Simulation summary

DFT-r2SCAN predicts that the (11-20) facet of ordered Mg0.5Cd0.25Zn0.25Se (P3m1) (10.4 Å thick) has a calculated VBM–CBM gap of 2.49 eV.
r2SCAN+rVV10 predicts that the (10-10) facet of Nb2RuCo3 (P63/mmc) (12.4 Å thick) has a calculated VBM–CBM gap of 0.00 eV.
DFT-HSE06 predicts that LiNbOsSn (F-43m) has a calculated VBM–CBM gap of 0.92 eV.
DFT-HSE06 predicts that Pb6S5Se (C2/m) has a calculated VBM–CBM gap of 0.87 eV.
HISS predicts that the (010) facet of AgCu2AuSn2 (Cmcm) (12.6 Å thick) has a calculated VBM–CBM gap of 0.00 eV.
DFT-HSE06 gives KAgF2 (Pmma) a calculated VBM–CBM gap of 3.07 eV.
DFT-PBEsol gives the (110) facet of Ag5Ga4 (I4/mmm) (7.0 Å thick) a calculated VBM–CBM gap of 0.00 eV.
DFT-HSE06 gives a (100) film of CaPd4In2 (thickness ≈ 12 Å, indices referred to the ordered cell) a calculated VBM–CBM gap of 0.00 eV.
r2SCAN+rVV10 predicts that the (110) surface of V2MoCr (Fm-3m) (8.4 Å film) has a calculated VBM–CBM gap of 0.00 eV.
DFT-HSE06 gives the (100) facet of ZrMnPt2 (I4/mmm) (10.0 Å thick) a calculated VBM–CBM gap of 0.00 eV.
optB88-vdW predicts that the (10-10) facet of Nb2RuAl3 (P63/mmc) (8.9 Å thick) has a calculated VBM–CBM gap of 0.00 eV.
DFT-HSE06 predicts that the (100) facet of BaMnP (P4/nmm) (5.7 Å thick) has a calculated VBM–CBM gap of 0.00 eV.
Measurements on Sr3SiO (Pnma) find an optical gap of 0.84 eV (from a Tauc plot for a direct gap, at room temperature, by diffuse reflectance, on a pressed powder). DFT-PBEsol gives the (001) facet of orthorhombic inverse perovskite Sr3SiO (3.5 Å thick) (remark: doubtful: the gap is so narrow that the bands may be crossed or inverted) a calculated VBM–CBM gap of 0.08 eV.
DFT-HSE06 predicts that Li2La4AgAuO4Se4 (I-42m) has a calculated VBM–CBM gap of 2.52 eV.
DFT-HSE06 predicts that the (0001) surface of trigonal Na3InCl6 (P-31c) (18.5 Å film) has a calculated VBM–CBM gap of 5.16 eV.
DFT-HSE06 gives ordered Cs0.5Rb0.5YSe2 (P-6m2) a calculated VBM–CBM gap of 2.80 eV.